Calculated properties

At the SCAN level, Rb3KNa2Li2Te4 (Fmm2) (remark: doubtful: it includes the strain energy of another functional's geometry) shows an energy of formation of -1.17 eV per atom.
According to HSE06+D3, C10H6Te2 (P-1) (-1.2% biaxial strain in the (001) plane) has a volume of 12.9 Å³ per atom. In experiments on unstrained C10H6Te2 (P-1), the volume is 13.11 Å³/atom (298 K, diffraction).
According to HSE06, NiCoTa (Cmcm) has a volume of 12.7 Å³ per atom.
At the r2SCAN level, Al6Nb (C2/m) shows a lowest optical phonon at the zone centre (negative if imaginary) of 123.8 cm⁻¹.
At the HSE06 level, GeSe2 (P41212) shows a mean electron mass of 0.56 electron masses.
At the r2SCAN+rVV10 level, CoIrScSi (F-43m) shows a density of states within about 0.2 eV of the Fermi level of 0.262 states/eV per atom, a mean Fermi velocity of 5.307 10⁵ m/s, a spin polarisation near the Fermi level of 94.79 % and a largest spin moment on one atom of 1.245 μB.
At the PET-MAD-S 1.6 (machine-learned potential) level, WSrF6 (C2/m) (remark: doubtful: it relaxed to a cell whose proportions differ from the given one's by over 8%) shows a bulk modulus of 57 GPa.
According to r2SCAN, AuInTe2 (I-42d) has a density of 7.055 g/cm³, a mean distance to the nearest neighbour of 2.765 Å, a lattice constant a of 6.440 Å, a lattice constant c of 12.87 Å and a mean distance from the Au site to its 4 nearest neighbours of 2.742 Å.
According to TM, Co2BaGe (P6_3/mmc) (external pressure of 1.5 GPa) (remark: doubtful) has a net moment of 0.70 μB per atom.
At the rev-vdW-DF2 level, GeSc4Se7 (P-3m1) shows a volume of 23.8 Å³ per atom.
At the PET-OMAD-S+D3(BJ) (machine-learned potential) level, Mo2SSe3 (Pmn2_1) shows an energy relative to the P21/m order of -0.652 meV/atom.
At the MACE-MPA-0 (machine-learned potential) level, Ga2Ni4La3 (C2/m) (under biaxial strain of +1.6% in the (100) plane) shows an energy relative to the unstrained cell of 3.057 meV/atom and a mean in-plane stress, positive in tension of 1.551 GPa.
According to rVV10, NiSn2F6 (P-3) (NM calculation) has a volume of 13.6 Å³ per atom.
At the rVV10 level, C20F14N4 (P-1) (external pressure of 3 GPa) (remark: doubtful) shows a mean electron mass of 4.62 electron masses.
According to TM, Sc4N (Cmce) has an energy of formation of -0.70 eV per atom.
At the r2SCAN level, PbSrTi2O6 (P4/mmm) shows a volume of 12.1 Å³ per atom.
According to r2SCAN, CdCu2SiSe2Te2 (Fmm2) has an energy of formation of -0.34 eV per atom.
At the PBEsol level, Pb2CSn (Ama2) shows a computed band gap of 0.00 eV.
At the LDA level, L21 InPd2Mn (under biaxial strain of +1% in the (001) plane) shows a volume of 15.1 Å³ per atom.
According to LDA, Hg3Pb3S2Te4 (P3m1) (remark: doubtful: it includes the strain energy of another functional's geometry) has an energy of formation of -0.14 eV per atom.
According to mBJ, NaBiTi2O6 (Cmm2) (on the lattice of NaBiSn2O6) (remark: doubtful) has a mean electron mass of 1.41 electron masses.
At the BEEF-vdW level, Ta3TiSi2C6 (P3m1) shows a density of states within about 0.4 eV of the Fermi level of 0.263 states/eV per atom.
According to LDA, MnAu2Ag6 (P-1) (remark: doubtful: it includes the strain energy of another functional's geometry) has an energy of formation of 0.07 eV per atom.
At the PBEsol level, Nb2Ta2SiC2 (R3m) (under biaxial strain of +2.4% in the (0001) plane) shows a density of states within about 0.2 eV of the Fermi level of 0.518 states/eV per atom and a mean in-plane stress, positive in tension of 6.494 GPa.
According to LAK, PtPd2Tl (P4/mmm) has a volume of 18.1 Å³ per atom.
At the GW (G₀W₀@HSE06) level, SiS (Imma) shows a computed band gap of 1.56 eV.
According to PET-OMat-S (machine-learned potential), OsTeSe (P2/m) has an energy of formation of -0.07 eV per atom.
At the HSE06 level, NiCo (P4/nmm) shows a net moment of 1.35 μB per atom. Experimentally, NiCo (Fm-3m) has a saturation moment per atom of 1.2 μB (extrapolated to 0 K and infinite field, magnetic induction).
According to r2SCAN+D3(BJ), Sn4CdMgO6 (Pm) has a lattice constant a of 5.669 Å, a lattice constant b of 3.966 Å, a lattice constant c of 9.249 Å, a density of 5.651 g/cm³, a mean distance to the nearest neighbour of 2.088 Å and a β of the conventional cell of 91.10 °.
At the r2SCAN+rVV10 level, InNi3Y2Ge4 (P-4m2) shows a volume of 16.9 Å³ per atom.
According to HSE06, Cu7Nb6 (R-3m) has an energy of formation of 0.11 eV per atom.
At the LDA level, Sn2Zr2S7Se (P3m1) shows a mean electron mass of 0.56 electron masses.